SrGeS3 (space group R32) was studied in GGA-PBEsol (remark: doubtful), where its DOS near EF (about ±0.2 eV) equals 0.070 states/eV per atom.

Within AM05, B2 CoFe (space group Pm-3m) is found to have a DOS near EF (about ±0.2 eV) of 0.692 states/eV per atom, an average band velocity magnitude at EF of 3.460 10⁵ m/s, a spin polarization ratio near the Fermi energy of -59.20 % and a largest on-site spin moment of 2.715 Bohr magnetons. Experiment gives it an ordered moment of 2.9 μB (for Fe).

Ta3W2N5 (space group Amm2) was studied in LDA, where its DOS near EF (about ±0.2 eV) equals 0.344 states/eV per atom.

Within RPBE, Mn3AlC (space group Pm-3m) is found to have a DOS near EF (about ±0.2 eV) of 0.841 states/eV per atom, a spin polarization ratio near the Fermi energy of -40.05 % and a largest on-site spin moment of 1.437 Bohr magnetons. In the lab, it shows an ordered moment of 1.25 μB (perovskite type, for Mn).

Within PBE+D3(BJ), HfTiPtSe6 (space group P3m1) ((0001)-plane biaxial strain: +3%) (remark: doubtful) is found to have a DOS near EF (about ±0.2 eV) of 0.258 states/eV per atom.

Within TPSS, FeCoNi2 (space group F-43m) (under 9 GPa pressure) is found to have a DOS near EF (about ±0.2 eV) of 1.032 states/eV per atom, an average band velocity magnitude at EF of 2.397 10⁵ m/s, a spin polarization ratio near the Fermi energy of -69.26 % and a largest on-site spin moment of 2.669 Bohr magnetons.

C3Ge3Si4 (space group Imm2) was studied in r²SCAN, where its DOS near EF (about ±0.2 eV) equals 0.179 states/eV per atom.

cadmium silicon phosphide (space group P3m1) was studied in r²SCAN, where its DOS near EF (about ±0.2 eV) equals 0.303 states/eV per atom and its average band velocity magnitude at EF equals 3.676 10⁵ m/s.

TaRuIrCo (space group Pmmm) (ε = +3.6% along [010], all other strain components zero) was studied in vdW-DF-cx, where its DOS near EF (about ±0.2 eV) equals 0.923 states/eV per atom and its average band velocity magnitude at EF equals 3.662 10⁵ m/s.

Within PW91, a sheet of VNI is found to have a DOS near EF (about ±0.2 eV) of 1.011 states/eV per atom.

Within WC, nickel (space group Fm-3m) is found to have a DOS near EF (about ±0.2 eV) of 1.698 states/eV per atom, an average band velocity magnitude at EF of 2.816 10⁵ m/s, a spin polarization ratio near the Fermi energy of -79.29 % and a largest on-site spin moment of 0.687 Bohr magnetons. In experiments on Ni (Fm-3m), the ordered moment is 0.62 μB (for Ni, neutron scattering).

AgNiAu2 (space group Pmm2) (under 16 GPa pressure) was studied in r²SCAN, where its DOS near EF (about ±0.2 eV) equals 0.622 states/eV per atom and its average band velocity magnitude at EF equals 4.392 10⁵ m/s.

Ga2AlPSb2 (space group P3m1) was studied in GGA-PBE, where its DOS near EF (about ±0.2 eV) equals 0.051 states/eV per atom.

Al3N2Sb (space group P3m1) was studied in GGA-PBEsol (remark: doubtful), where its DOS near EF (about ±0.2 eV) equals 0.169 states/eV per atom.

Within GGA-PBEsol, CoCuSn8 (space group C222) (cell parameters taken from CoAuSn8) is found to have a DOS near EF (about ±0.2 eV) of 0.383 states/eV per atom.

Within GGA-PBEsol, HfTa2W2C5 (space group Imm2) (ε = +2.4% along [010], all other strain components zero) is found to have a DOS near EF (about ±0.2 eV) of 0.409 states/eV per atom, an E_strain of 12.50 meV per atom and a uniaxial tensile stress (negative in compression) of 14.91 GPa.